LDA predicts that BiInO₄ in Cmmm, No. 65 (-1.5% (001) biaxial strain) has an energy difference ΔE with respect to the unstrained lattice of 4.664 meV/atom and an average of the two in-plane principal stresses (tension taken as positive) of -3.552 GPa.
r²SCAN predicts that quartz (SiO₂) in P3₂21, No. 154 (-1% (0001) biaxial strain) (remark: without LO-TO splitting) has a highest-frequency Γ mode without LO–TO splitting of 1162 1/cm. When unstrained SiO2 (P3221) is measured, the highest zone-centre phonon is 1157 cm⁻¹ (1.5 K, infrared reflectivity fit).